| compound | symmetry | case | functional | remark | result | experiment |
|---|---|---|---|---|---|---|
| cubic Cl6K2Sn | - | - | r2SCAN+rVV10 | - | formation energy -1.79 eV per atom | formation enthalpy = -1477 kJ/mol (298 K) |
| hexagonal AsCoFe | P-62m | - | r2SCAN | - | density 8.43 g/cm³; energy above competing phases 201 meV/atom; cohesive energy 4.12 eV/atom; states at Fermi level 0.28 per eV per atom | - |
| rutile O2Ta | - | - | optB86b-vdW | - | net magnetic moment 0.00 μB per atom | - |
| tetragonal As4Cl4O4 | I-4 | - | r2SCAN+rVV10 | - | theoretical least direct gap 4.29 eV | - |
| tetragonal Cd4Pt2Sr | P42/mnm | - | PBEsol, quasi-harmonic to first order | - | mean linear thermal expansion from 300 to 1000 K by PBEsol 13.9 10⁻⁶/K; mean linear thermal expansion at 300 K by PBEsol 13.5 10⁻⁶/K; mean Grüneisen parameter at 300 K by PBEsol 1.72; thermal pressure coefficient at 300 K by PBEsol 3.29 MPa/K | - |
| orthorhombic I2Sn | Pmma | - | optB86b-vdW | - | density 5.02 g/cm³; energy above competing phases 20 meV/atom | I2Sn (monoclinic, C2/m): density = 5.28 g/cm³ |
| orthorhombic perovskite O3SrZr | Pnma | - | r2SCAN+rVV10 | - | volume 13.8 Å³ per atom | volume = 13.79 Å³/atom (diffraction) |
| KCu6S2 | I4/mmm | - | r2SCAN+rVV10 | - | highest plasma frequency of any direction 3.74 eV; difference between the highest and the lowest plasma frequency 2.85 eV | - |
| Th2Pb | I4/mmm | - | r2SCAN | - | density 11.58 g/cm³; energy above competing phases 22 meV/atom; cohesive energy 5.25 eV/atom; states at Fermi level 0.69 per eV per atom | - |
| tetragonal AlReSi | I4mm | - | r2SCAN, Reuss's bound at 300 K | - | Reuss bulk modulus at 300 K by r2SCAN 217 GPa | - |
| rhombohedral CN2Na5 | R-3m | - | r2SCAN | - | volume 23.9 Å³ per atom | - |
| monoclinic BaHf3S6 | C2/m | wavelength: 633, thickness: 10 | PBEsol, from the optical spectrum | - | plasma energy of the free electrons 3.53 eV | - |
| tetragonal Br5K2NbO | P4mm | - | r2SCAN+rVV10 | - | volume 27.5 Å³ per atom | - |
| trigonal BaO2Zn | P3121 | - | r2SCAN | - | electronic permittivity 3.88; lowest optical vibration at Γ 76 cm⁻¹; highest vibration at Γ, with the longitudinal shift 630 cm⁻¹ | - |
| NaTlAl2Te4 | I422 | - | r2SCAN+rVV10 | - | lowest optical vibration 32 cm⁻¹; highest vibration at Γ, with the longitudinal shift 343 cm⁻¹; frequency of Na in step with its own copies 83 cm⁻¹ | - |
| AgZnAl | Pnma | - | a learned potential, quasi-harmonic to first order, on a structure that the potential relaxed and DFT didn't | - | mean linear thermal expansion at 300 K by a learned potential 22.6 10⁻⁶/K; mean Grüneisen parameter at 300 K by a learned potential 2.39; thermal pressure coefficient at 300 K by a learned potential 5.96 MPa/K; thermal expansion along a at 300 K by a learned potential 14.0 10⁻⁶/K; thermal expansion along b at 300 K by a learned potential 36.6 10⁻⁶/K; thermal expansion along c at 300 K by a learned potential 17.2 10⁻⁶/K | - |
| orthorhombic GaMgPt | Pnma | - | r2SCAN | - | volume 16.8 Å³ per atom | - |
| Pd5Al3 | Pbam | - | r2SCAN | - | root-mean-square Fermi velocity 4.78 10⁵ m/s | - |
| tetragonal ClNa5O2 | I4/mcm | - | r2SCAN+rVV10 | - | net magnetic moment 0.00 μB per atom | - |
| LiDyO2 | P21/c | - | r2SCAN | without LO-TO splitting | highest zone-center phonon frequency 640 cm⁻¹ | - |
| trigonal BaSi2 | P-3m1 | - | PBEsol, quasi-harmonic to first order | - | mean linear thermal expansion at 300 K by PBEsol 10.7 10⁻⁶/K; mean linear thermal expansion from 300 to 1000 K by PBEsol 11.5 10⁻⁶/K; mean Grüneisen parameter at 300 K by PBEsol 1.13; thermal pressure coefficient at 300 K by PBEsol 1.76 MPa/K | BaSi2 (Pnma): linear thermal expansion coefficient = 8.4 10⁻⁶/K (300 to 1373 K) |
| trigonal BaH6IrLi | P3m1 | - | PBEsol | - | volume 11.6 Å³ per atom | - |
| monoclinic AlBr4I | C2 | - | rev-vdW-DF2 | - | volume 35.5 Å³ per atom | - |
| NbOBrCl | C2 | gap: HSE06, wavelength: 589, thickness: 500 | an independent-particle absorption spectrum (r2SCAN+rVV10, shifted to HSE06's gap) | - | theoretical height of the onset of absorption above the band gap 0.27 eV; absorption coefficient at 589 nm 1.20 per μm; limiting solar efficiency of a film 500 nm thick 12.7 %; refractive index at 589 nm 2.53; birefringence at 589 nm 0.688 | - |
| tetragonal AuBrI2 | P-421m | no spin | r2SCAN+rVV10 | - | formation energy -0.07 eV per atom | - |
| NaLiBeF4 | R-3 | - | r2SCAN | - | volume 11.9 Å³ per atom | - |
| LiScSe2 | P3m1 | - | HSE06 | - | theoretical band gap 2.39 eV | - |
| orthorhombic PdPt3S4 | Cmmm | - | r2SCAN | - | density 9.09 g/cm³; energy above competing phases 0 meV/atom; cohesive energy 4.65 eV/atom | - |
| orthorhombic AgI4Sb | Imma | - | HSE06 | - | theoretical least direct gap 1.98 eV | - |
| tetragonal CrIS | P42/mmc | - | r2SCAN+rVV10 | - | volume 24.1 Å³ per atom | - |
| orthorhombic AuKO2 | Pmmm | temperature: 300 | Boltzmann equation in PET-MAD, on a structure that the potential relaxed and DFT didn't | - | mean lattice thermal conductivity at 300 K by the Boltzmann equation in a learned potential 11.10 W/(m K); lattice thermal conductivity in its best direction at 300 K by the Boltzmann equation in a learned potential 28.35 W/(m K); lattice thermal conductivity in its worst direction at 300 K by the Boltzmann equation in a learned potential 2.22 W/(m K); ratio of the best direction's lattice thermal conductivity to the worst's at 300 K by the Boltzmann equation in a learned potential 12.75; mean lattice thermal conductivity with one isotope of each element at 300 K by the Boltzmann equation in a learned potential 11.15 W/(m K); mean width of the phonons, as a share of their frequency, at 300 K by the Boltzmann equation in a learned potential 2.2 % | - |
| double perovskite Ba2NiO6W | - | - | r2SCAN+U | - | formation energy -2.62 eV per atom | - |